DFT results

PET-OMat-S (machine-learned potential) gives BiCuSeO (P4/nmm, #129) (-3% (110) biaxial strain, out-of-plane dimension fixed) a ΔE vs. the undeformed cell of 18.02 meV per atom and a mean biaxial stress (tension positive) of -5.921 GPa.

PBEsol gives ordered GaP0.6As0.4 (R3m, #160) a theoretical density of 4.658 g cm⁻³, a mean nearest-neighbour distance of 2.372 Å, an a of 3.906 Å, a unit cell dimension c of 47.86 Å and a ⟨d⟩ from the Ga site to its 4 NNs of 2.393 Å.

PBEsol gives LaB2 (P6/mmm, #191) (+1.5% (11-20) biaxial strain) (remark: doubtful) a ΔE vs. the undeformed cell of 5.224 meV per atom.

r2SCAN gives Pb3ZrTi2O9 (P4/mmm, #123) a heat of formation of -2.55 eV per atom.

PBE+D3(BJ) gives copper(I) iodide-V (+2% [110] uniaxial strain, lateral dimensions fixed) a ΔE vs. the undeformed cell of 0.896 meV per atom and a uniaxial normal stress (compression negative) of 0.596 GPa.

rev-vdW-DF2 predicts that CdSnS2 (P4/nmm, #129) has a calculated band gap of 0.00 eV.

PBE gives In3ScAl2N6 (P31m, #157) (fixed In3Al2GaN6 cell) a calculated band gap of 1.37 eV.

PBEsol predicts that YAlTaNbO8 (P2, #3) (ε_[010] = -1%, uniaxial) has a volume of 11.3 A^3/atom.

PBEsol predicts that In3ClBr2 (P-6m2, #187) (remark: doubtful) has a static dielectric constant ε_0 of 37.5.

PBE+D3(BJ) gives AuH4BiO4 (P2/m, #10) a heat of formation of -0.86 eV per atom.

PBE predicts that rutile SnO2 (P42/mnm) has an energy difference ΔE with respect to the R32 phase of -364.8 meV per atom.

PET-MAD-S 1.6 (machine-learned potential) predicts that AgMo3 (P4/mmm, #123) (remark: doubtful: it relaxed to a cell whose proportions differ from the given one's by over 8%) has a volume of 16.2 A^3/atom.

r2SCAN gives GeSb2Se4 (I-4m2) (at 0.5 GPa) an a of 5.679 Å, a unit cell dimension c of 11.22 Å, a theoretical density of 5.802 g cm⁻³, a mean nearest-neighbour distance of 2.810 Å, a shortest Se–neighbor distance in the first coordination shell of 2.774 Å and a largest Se–ligand distance in the first coordination shell of 2.840 Å.

PBE gives Co4Mn3Ge6 (Cmm2) a magnetic moment per atom of 0.00 μ_B/atom.

PBE+D3(BJ) gives W2MoHfS8 (P3m1, #156) a heat of formation of -1.05 eV per atom.

WC predicts that silver telluride (Cmce, #64) has a DOS within ~0.2 eV of E_F of 0.114 states/eV per atom.

PBE predicts that PdNiGe2 (Pmn2_1, #31) (-2.4% (010) biaxial strain, out-of-plane dimension fixed) has a DOS within ~0.2 eV of E_F of 0.271 states/eV per atom, a ΔE vs. the undeformed cell of 16.83 meV per atom and a mean biaxial stress (tension positive) of -7.400 GPa.

PBEsol predicts that Cs2O6IBr (Cm, #8) has a static dielectric constant ε_0 of 6.7.

LDA predicts that Li4FeCo3O8 (R-3m) has a highest spin moment of any atom of 1.023 μ_B.

PBE gives In4SbBi3 (Pmma) (+6.75% shear strain between [100] and [001]) (remark: doubtful) a ΔE vs. the undeformed cell of 6.942 meV per atom.

PET-OMat-S (machine-learned potential) predicts that HfNbTi2Si4 (Pmmm, #47) (+1.6% (100) biaxial strain) has a volume of 16.1 A^3/atom.

WC gives CdSn5O6 (Cm, #8) a calculated band gap of 0.33 eV.

PBE+D3(BJ) predicts that Hf3ZrS6Se2 (Cm, #8) has a shortest Hf–neighbor distance in the first coordination shell of 2.535 Å and a largest Hf–ligand distance in the first coordination shell of 2.657 Å.

In experiments on AgCl (Fm-3m), the volume is 21.33 Å³/atom (diffraction). r2SCAN gives chlorargyrite (silver chloride) a volume of 21.3 A^3/atom.